Computed values

Formula & Space group & Theory & Result & expt. \\
\hline
MgZnGeSiN4 & P1 & PBEsol & m$_h$* (harmonic average over directions) 1.339 m₀; mixing enthalpy with respect to P21 Zn$_2$GeSiN$_4$ and P21 Mg$_2$GeSiN$_4$ -2.635 meV per atom & - \\
alpha-germanium(II) sulfide & - & GLLB-SC & m$_h$* (harmonic average over directions) 0.507 m₀ & hole mass 2.44 m_e (orthorhombic layered, along c, 77 K, ARPES) \\